Task: estimate the r²SCAN result for zinc titanium fluoride (ZnTiF6) (space group Fm-3m) (biaxially strained by +3% in the (001) plane).
Answer: ε(0) 11.6

Task: estimate the rev-vdW-DF2 result for AgCuIn2S2Se2 (space group P1) (remark: doubtful: the gap is so narrow that the bands may be crossed or inverted).
Answer: calculated bandgap 0.03 eV

Q: What does r²SCAN give for In4N2PAs (space group Cm)?
A: The electronic DOS in a window of about ±0.4 eV centered on the Fermi energy is 0.124 states/eV per atom.

Q: What does rVV10 give for LiYCl4 (space group C2/m) (-1% uniaxial strain along [010])?
A: The strain energy E_s is 0.380 meV atom⁻¹ and the uniaxial stress σ (positive in tension) is -0.493 GPa.

In experiments on CdZn3Se4 (alloy, F-43m), the band gap is 2.46 eV (film, 15 K, photoluminescence).
Task: estimate the GW (G₀W₀@r2SCAN) result for cadmium zinc selenide (CdZn3Se4) (space group R3m) (+2.4% biaxial (11-20) strain at constant perpendicular cell length).
Answer: calculated bandgap 1.75 eV

Q: What does r²SCAN give for Cs2GeHgSe4 (space group I-42m) (-3.6% strain along the [110] axis, no transverse cell relaxation)?
A: The lowest zone-centre optic mode frequency (negative when imaginary) is 34.50 cm^-1, the orientationally averaged electronic relative permittivity ε_r,∞ is 5.251 and the long-wavelength refractive index n_∞ averaged over polarisation directions is 2.292.

Task: estimate the GGA-PBEsol result for FeRhNi4 intermetallic (space group Amm2).
Answer: net spin moment 1.04 μ_B/atom

Task: estimate the r²SCAN result for lead magnesium sulfide (Pb2MgS3) (space group P-3m1) (keeping the Pb2CdS3 lattice).
Answer: calculated minimum direct energy gap 1.221 eV

Task: estimate the revTPSS result for tungsten molybdenum carbide (W3MoC4) (space group P-6m2).
Answer: mean atomic volume 10.4 A^3/atom

Q: What does PET-OMat-S (machine-learned potential) give for Ru2AgCu3 intermetallic (space group Amm2)?
A: The mean atomic volume is 13.8 A^3/atom.

Q: What does PET-OMat-S (machine-learned potential) give for cobalt germanide (Co2Ge) (space group Fm-3m)?
A: The Γ-point frequency of the computational cell's topmost phonon branch is 297.1 cm^-1.

Q: What does r²SCAN give for Cd2SSeTe2Zn2 (space group Pm) (remark: without LO-TO splitting)?
A: The maximum zone-center phonon frequency (no LO-TO splitting) is 267 cm^-1.